DFT results

At the HSE06 hybrid DFT level, Ba3ZnRu2O9 (space group P-3m1) shows a theoretical lowest direct bandgap of 2.61 eV.

According to HSE06 hybrid DFT, RbU₂O₅F (space group P4/mmm) has a theoretical lowest direct bandgap of 3.78 eV.

According to HSE06 hybrid DFT, C₄H₄N₂O₃ (space group P2₁/c) has a theoretical lowest direct bandgap of 5.43 eV and a theoretical Eg (with SOC) of 5.43 eV.

According to HSE06 hybrid DFT, α-cuprous aluminum chloride has a theoretical lowest direct bandgap of 4.63 eV and a theoretical Eg (with SOC) of 4.45 eV. When it is measured, the optical gap is 4.3 eV (powder, diffuse reflectance edge).

According to HSE06 hybrid DFT, LiRhF₅ (space group C2/c) has a theoretical lowest direct bandgap of 2.46 eV.

At the r2SCAN meta-GGA level, Bi2MgTiO6 (space group P21/c) shows a theoretical lowest direct bandgap of 2.75 eV and a theoretical Eg (with SOC) of 2.23 eV.

According to HSE06 hybrid DFT, TlNiTeO₆ (space group P4₂nm) has a theoretical lowest direct bandgap of 1.24 eV and a theoretical Eg (with SOC) of 1.17 eV.

At the HSE06 hybrid DFT level, ordered Cs₀.₅Rb₀.₅BH₄ (space group P3̄m1) shows a theoretical lowest direct bandgap of 7.51 eV and a theoretical Eg (with SOC) of 7.47 eV.

According to HSE06 hybrid DFT, monoclinic Cu₃SbS₃ has a theoretical lowest direct bandgap of 1.88 eV, a theoretical Eg (with SOC) of 1.74 eV and a theoretical minimum direct band gap with spin-orbit coupling of 1.83 eV. As measured, Cu3SbS3 (I-43m) has a band gap of 1.0 eV (approximate). As measured, Cu3SbS3 (phase not stated) has a band gap of 1.83 eV (approximate value).

At the HSE06 hybrid DFT level, K₂EuP₄O₁₂ (space group I4̄) shows a theoretical lowest direct bandgap of 2.83 eV.

At the HSE06 hybrid DFT level, Sr₃Co(CN)₃ (space group P6₃/m) shows a theoretical lowest direct bandgap of 2.02 eV and a theoretical Eg (with SOC) of 1.69 eV.

According to HSE06 hybrid DFT, BaHgGeSe₄ (space group Ama2) has a theoretical lowest direct bandgap of 2.12 eV, a theoretical Eg (with SOC) of 2.09 eV and a theoretical minimum direct band gap with spin-orbit coupling of 2.09 eV. As measured, it has a band gap of 2.49 eV (orthorhombic).